Simulation summary

[WC] Fe8Co7Ni [P4/mmm], -0.5% biaxial strain in the (001) plane: magnetic moment = 2.2 μB/atom
[PBE] PFeNi2O6 [R3]: magnetic moment = 0.5 μB/atom
[PBE] CdMnSSe [P3m1], spins alternating (10-11) planes: magnetic moment = 0.0 μB/atom
[PBE+U] EuSrAl2O5 [P4/mmm]: magnetic moment = 0.8 μB/atom
[PBEsol] FeNiSbI [P3m1]: magnetic moment = 0.3 μB/atom
[PBEsol] Mn2OSe [P-4m2]: magnetic moment = 0.0 μB/atom
[PBE+U] Rb4CuMnF8 [I4/mcm]: magnetic moment = 0.4 μB/atom
[LDA] infinite-layer CaFeO2 [P4/mmm]: magnetic moment = 0.7 μB/atom
[r²SCAN] Mg4MoN4 [P-43m] (remark: doubtful): magnetic moment = 0.2 μB/atom
[PBE] G-phase Sc6Ni16Ge7: magnetic moment = 0.0 μB/atom
[rev-vdW-DF2] MnPS3 [C2/m], -3% uniaxial strain along [100]: magnetic moment = 0.0 μB/atom
[r²SCAN] L12 FePd3 [Pm-3m]: magnetic moment = 1.1 μB/atom [lab value: saturation moment per atom = 1.09 μB (experimental moment per formula unit)]
[PBEsol] AgInCr4Se8 [F-43m]: magnetic moment = 0.9 μB/atom
[r²SCAN] alpha-CsCrCl3, spins ferromagnetic: magnetic moment = 0.8 μB/atom
[PBE] Fe2PtPd3Ni6 [Pmm2]: magnetic moment = 0.9 μB/atom
[PBE] Sr2CoMoO6 [Fm-3m], at 2 GPa: magnetic moment = 0.3 μB/atom